First-principles data

crystal; space group; system; theory; remark; result; expt.
Pd6PH2; P4/mmm; -; DFT-r2SCAN; -; cell volume per atom 12.2 Å3/atom; -
monoclinic GaAlO3; C2/m; -; DFT-r2SCAN; -; theoretical lowest direct bandgap 4.07 eV; GaAlO3 (alloy, R-3c): band gap 6.45 eV (film, XPS energy-loss onset)
CsHf3SnBi4; P6/mmm; -; DFT-r2SCAN; -; "rigidity modulus 14 GPa; Young's modulus of elasticity 34 GPa"; -
Be3TeSe2; P3_1; -; r2SCAN+rVV10; -; net spin moment 0.00 Bohr magnetons per atom; -
BaPdSi3; I4mm; -; Meep, on r2SCAN; -; "polarization extinction ratio (PER) of the wire grid at 365 nm 30.6 dB; 365 nm transmittance as a wire-grid polarizer 66 %"; -
Heusler Co2FeGa; -; -; r2SCAN+DMFT at 600 K with a fixed double counting, paramagnetic, with an assumed rate for phonons; -; "ρ_DMFT(600 K) 201 uOhm cm; paramagnetic DMFT Seebeck coefficient at 600 K -18 μV K⁻¹"; -
SmNiP; P6_3/mmc; -; DFT-r2SCAN; -; "D_calc 7.52 g/cm3; energy relative to the most stable decomposition products 7 meV atom⁻¹; total DOS at the Fermi energy 0.56 per eV per atom"; -
LaGaGeO5; P-1; -; DFT-HSE06; -; theoretical lowest direct bandgap 5.07 eV; -
WO2; Fm-3m; -; DFT-HSE06; -; net spin moment 0.67 Bohr magnetons per atom; -
RaTaO3; Pm-3m; -; DFT-r2SCAN; -; "smallest principal plasma frequency ħω_p 4.76 eV; Ep,mid/Ep,max of the three principal plasma energies 1; flat-surface solar absorptance 35 %; light transmittance τv of a layer of thickness 10 nm under daylight illumination 97 %; localised surface plasmon Q factor (−ε1/ε2) for 633 nm light 4.66; power reflection coefficient at 633 nm 81 %"; -
Sc2Zr8Ir9AuSb10; Cm; (15-1) face; r2SCAN+rVV10; may be polar; surface energy 1.92 J/m²; -
BaRu2O6; P-31m; -; DFT-r2SCAN; -; "maximum atomic magnetic moment μ_max 1.39 μB; saturation magnetization 0.00 T; ferromagnetic stabilization energy relative to the lowest competing magnetic order -249 meV per magnetic atom"; -
NbW3C3N; Pmm2; -; DFT-r2SCAN; -; heat of formation -0.43 eV atom⁻¹; -
Ag3Sn2Si3P6; I-43m; -; DFT-HSE06; -; theoretical band gap Eg 0.47 eV; -
La5Pd4S; Immm; (010) face; DFT-PBEsol; -; vacuum work function 2.60 eV; -
CaAuTiNbO6; R3; -; G0W0 with the Bethe-Salpeter equation (from r2SCAN); -; "energy of the lowest-lying direct excitonic state at the G₀W₀+BSE level 2.83 eV; theoretical binding energy of the exciton associated with the optical gap 0.34 eV"; -
AgAuGa2Te4; I-4; (100) face; r2SCAN+rVV10; -; surface energy 0.56 J/m²; -
Sc7As4Te3; R-3m; (10-14) face; DFT-PBEsol; -; surface energy 1.00 J/m²; -
HfTaZnGa4Ge; P2; -; DFT-r2SCAN; -; cell volume per atom 16.0 Å3/atom; -
LaFeSi3; I4mm; -; DFT-r2SCAN; -; heat of formation -0.47 eV atom⁻¹; -
HfGeTe; P4/nmm; -; r2SCAN+rVV10; -; cell volume per atom 21.1 Å3/atom; volume 21.22 Å³/atom (diffraction)
PtPHS; Pc; (010) face; DFT-r2SCAN; -; surface energy 1.03 J/m²; -
TlBaAl3O6; P-43m; -; DFT-r2SCAN; -; bulk modulus B 31 GPa; -
Mo4Al3Ge5; P1; gap: HSE06, wavelength: 365, period: 100, width: 30, height: 150; r2SCAN, with independent particles; -; "film n at 365 nm 4.00; film extinction coefficient at 365 nm 2.34"; -
Ga4GeS4; Pa-3; -; HSEsol; -; theoretical band gap Eg 2.94 eV; -
GdBiFe2O6; Pm; -; DFT-r2SCAN; -; "rigidity modulus 58 GPa; Young's modulus of elasticity 150 GPa"; -
Na4GaAlTa2O10; Pmc21; (110) surface; DFT-r2SCAN; -; surface energy 1.13 J/m²; -
V3NiB5; Cmcm; -; DFT-r2SCAN; the magnetic order is undecided; "maximum atomic magnetic moment μ_max 0.21 μB; saturation magnetization 0.05 T; magnitude of the spin polarization at the Fermi level 9 %; ferromagnetic stabilization energy relative to the lowest competing magnetic order 0.0 meV per magnetic atom"; -
V2MoC3; P6_3/mmc; -; DFT-r2SCAN; -; theoretical band gap Eg 0.00 eV; -
Cs2HgSiTe4; C2/c; -; DD-r2SCANH with spin-orbit coupling; -; theoretical band gap Eg 2.11 eV; -
ZrCuSiAs; P4/nmm; -; DFT-r2SCAN; -; heat of formation -0.68 eV atom⁻¹; -
Ta2W3Si10; I4/mmm; -; DFT-r2SCAN; -; heat of formation -0.34 eV atom⁻¹; -